Within BEEF-vdW, SrI₂ [R3̄m, no. 166] is found to have an elastic constant C33 of 10.85 GPa, an elastic constant C44 of 2.35 GPa and a Poisson's ratio (Hill average) of 0.296.
PbTi2GeO6 [Fm-3m] (at 8 GPa) was studied in LDA, where its hole mass (harmonic mean over directions) equals 0.407 m_e.
Al₂Cu₂PtRu [Fmm2, no. 42] was studied in BLYP, where its density of states within about 0.2 eV of the Fermi level equals 0.530 states/eV per atom.
MnFePtNi5 [Amm2] was studied in HSE06, where its density of states within about 0.2 eV of the Fermi level equals 0.168 states/eV per atom, its spin polarisation near the Fermi level equals 19.03 % and its largest spin moment on one atom equals 4.020 μB.
Within vdW-DF2, Sn₂Be₂P₃Sb [C2, no. 5] is found to have a hole mass (harmonic mean over directions) of 0.126 m_e, a shear modulus (Hill average) of 40.45 GPa, a Young's modulus (Hill average) of 97.73 GPa, a Poisson's ratio (Hill average) of 0.208 and a longitudinal speed of sound in a polycrystal of 5.143 km/s.
VMgO₃ [R3̄, no. 148] (↑↓↑↓ spin stacking of (101̄0) planes) was studied in LDA (remark: doubtful: it includes the strain energy of another functional's geometry), where its energy relative to the ferromagnetic start equals 73.23 meV per V atom.
Nb3TaVN5 [Cm] was studied in optB88-vdW (remark: doubtful: the average over energy may be far from the value at the Fermi level itself, and can even change the other way), where its density of states within about 0.2 eV of the Fermi level equals 0.140 states/eV per atom.
NbTlNa₂O₄ [I4̄2m, no. 121] (-1% isotropic strain within the (110) plane) was studied in LDA, where its volume equals 15 Å³ per atom.
Ni2TeSe3 [R-3m] was studied in rev-vdW-DF2, where its volume equals 20 Å³ per atom.
Within PET-OMat-S (machine-learned potential), Mg5Ru4In [P4/mmm] is found to have a shear modulus (Hill average) of 34.70 GPa, a Young's modulus (Hill average) of 89.57 GPa, an elastic constant C11 of 105.4 GPa, an elastic constant C12 of 81.25 GPa, an elastic constant C13 of 57.02 GPa and an elastic constant C33 of 72.38 GPa.
Within OFR2, RuZr₆Si₂ [P6̄2m, no. 189] is found to have a formation energy of -0.6 eV per atom.
Within PBEsol, Ni₅Pu [P6/mmm, no. 191] is found to have a volume of 13 Å³ per atom. Experiment gives it a volume of 13.62 Å³/atom (diffraction).
ZnSn₄Te₅ [I4/mmm, no. 139] was studied in r²SCAN, where its formation energy equals -0.2 eV per atom.
Within optB88-vdW, TaPt [Pmma] is found to have a bulk modulus of 249 GPa.
Within revTPSS, ZrHf₄BN₄ [I4/m, no. 87] is found to have a formation energy of -1.7 eV per atom.
Al₅Cr₂V₂ [Immm, no. 71] (+2% biaxial strain in (001), no Poisson relaxation) was studied in PBEsol, where its mean distance to the nearest neighbour equals 2.597 Å and its longest distance from V to its first shell of neighbours equals 2.939 Å.
Within r²SCAN, CaBa₄Te₅ [R3̄m, no. 166] is found to have a hole mass (harmonic mean over directions) of 0.505 m_e.
Cs3NaS2 [P-4m2] was studied in AM05, where its computed smallest direct gap equals 1.921 eV.
Within LDA, Lu₂SSe₂ [Immm, no. 71] (under uniaxial strain of +2% in the [001] direction, other dimensions fixed) is found to have a computed band gap of 0.8 eV.
MoGd₂O₆ [I4̄2m, no. 121] (pressurized to 16 GPa) was studied in PBEsol, where its net magnetic moment equals 1.6 μB per atom.
ZnHg₄SeTe₄ [I4̄m2, no. 119] (-1% isotropic strain within the (001) plane) was studied in PBEsol, where its energy relative to the unstrained cell equals 0.912 meV/atom and its mean in-plane stress, positive in tension equals -0.442 GPa.
Within HSEsol, chalcopyrite MgSiAs₂ is found to have a computed smallest direct gap of 1.753 eV. In experiments on it, the optical gap is 1.83 eV (at an unstated temperature).
Within r²SCAN, Pb₃Au₂ [P6₃/mmc, no. 194] (+0.5% isotropic strain within the (0001) plane) is found to have a strain normal to the (0001) plane of -0.858 %.
Within r²SCAN, FeV₂C₂ [Cmc2₁, no. 36] is found to have a reflectance at 589 nm of 55.18 %, a refractive index at 589 nm of 3.291, an extinction coefficient at 589 nm of 3.310, a refractive index at 193 nm of 1.988 and an extinction coefficient at 193 nm of 2.438.